## TaRuCu [I4mm]
DFT-r2SCAN results
atomic volume: 14.5 Å3/atom

## Ti3V3C2N4 [P3m1]
MACE-MPA-0 (machine-learned potential) results
GH: 153.6 GPa
polycrystalline Young's modulus (Hill): 389.2 GPa
elastic stiffness c11: 477.3 GPa
elastic stiffness c12: 169.4 GPa
elastic stiffness c13: 191.5 GPa
elastic stiffness c33: 446.0 GPa

## NbZrN [P4/nmm, No. 129]
DFT-r2SCAN results
density: 7.370 g/cm3
nearest-neighbor distance averaged over all atoms: 2.215 Å
length of lattice vector a: 3.120 Å
c: 9.173 Å
mean radius of the first coordination shell around the zirconium site: 2.233 Å

## α-zinc pyrovanadate [C2/c, No. 15]
DFT-r2SCAN results
atomic volume: 13.2 Å3/atom
experiment: Zn2V2O7 (C2/m): volume = 12.71 Å³/atom (diffraction)

## Cr2AlB [P63/mmc], +1.6% uniaxial strain along [11-20]
SevenNet-0 (machine-learned potential) results
lowest zone-center optical phonon frequency (negative if imaginary): 71.76 cm^-1

## PtNi [R-3m, No. 166], +1% biaxial strain in the (11-20) plane
DFT-r2SCAN results
average DOS within approximately ±0.2 eV of the Fermi level: 0.605 states/eV per atom
average vF: 5.526 10⁵ m/s
spin polarisation near the Fermi level: -40.09 %
max. atomic spin moment ms: 0.998 Bohr magnetons
total energy per atom referenced to zero strain: 3.348 meV atom⁻¹
average in-plane stress (tensile positive): 3.932 GPa
experiment: unstrained Ni0.5Pt0.5 (alloy, Fm-3m): ordered moment = 0.28 μB (for Ni, magnetic diffuse neutron scattering)

## ScRh2NiB [P4/mmm, No. 123], -1.5% biaxial strain in the (110) plane
DFT-HSE06 results
atomic volume: 12.6 Å3/atom

## ZnIn2SiO6 [R3, No. 146]
rVV10 results
calculated electronic band gap: 1.86 eV

## Ti5MoC3N3 [P3m1, No. 156]
r2SCAN+SOC results
ΔHf: -1.31 eV/atom

## Fe2InB2 [Cmmm]
DFT-HSE06 results
magnetic moment per atom: 0.00 Bohr magnetons per atom

## Ba2IrO4 [I4/mmm, No. 139], +1.2% shear strain between [100] and [001]
DFT-PBEsol results
lowest zone-center optical phonon frequency (negative if imaginary): 94.80 cm^-1

## CuAg [P-3m1]
DFT-PBEsol results
remark: without LO-TO splitting
ω_max(Γ): 235 cm^-1

## Cu3In [Pm-3m, No. 221]
DFT-r2SCAN results
average DOS within approximately ±0.2 eV of the Fermi level: 0.276 states/eV per atom
average vF: 12.01 10⁵ m/s
directionally averaged bare plasma frequency: 8.963 eV
direction-averaged ρλ: 7.680 10⁻¹⁶ Ω m²

## Ga3Al2As2Sb3 [R3m, No. 160]
r2SCAN+D3(BJ) results
ΔHf: -0.33 eV/atom

## Ag2Al [P-62m]
DFT-PBEsol results
calculated electronic band gap: 0.00 eV

## CrB-type YGe, +3.6% shear strain between [010] and [100]
DFT-r2SCAN results
calculated electronic band gap: 0.00 eV
experiment: unstrained YGe (Cmcm): band gap = 0 eV (metallic, no gap)

## Mg4TaNbN6 [Cm, No. 8], at 2.5 GPa
DFT (LDA) results
calculated electronic band gap: 1.74 eV

## HfZrCO [P4/mmm], on the lattice of HfZrCN
SCAN results
average DOS within approximately ±0.2 eV of the Fermi level: 0.347 states/eV per atom
average vF: 7.740 10⁵ m/s

## Sr2Cd4AlInSi2 [C2], at 1 GPa
DFT-r2SCAN results
average DOS within approximately ±0.2 eV of the Fermi level: 0.213 states/eV per atom

## KSr2O6I [R-3], +1.5% biaxial strain in the (11-20) plane
DFT-HSE06 results
remark: doubtful: the cells may differ in a second way, such as a distortion that only some of them made, so their differences needn't come from the stated change
calculated minimum direct energy gap: 4.949 eV

## MgLaGe2 [P4/mmm]
MACE-MPA-0 (machine-learned potential) results
elastic stiffness c44: 37.01 GPa
Poisson's ratio (Hill): 0.241
longitudinal sound speed in the polycrystalline material: 4.240 km s⁻¹
transverse acoustic velocity vT in polycrystalline form: 2.475 km s⁻¹
Debye temperature from elastic constants: 286.1 K

## LaHfC [Pmmn]
optB88-vdW results
ΔHf: -0.49 eV/atom

## CdHgZn3S3Te2 [Cm, No. 8]
Stillinger-Weber (force field) results
atomic volume: 25.0 Å3/atom

## CoCuAl2 [Cmme, No. 67]
DFT-PBEsol results
calculated electronic band gap: 0.00 eV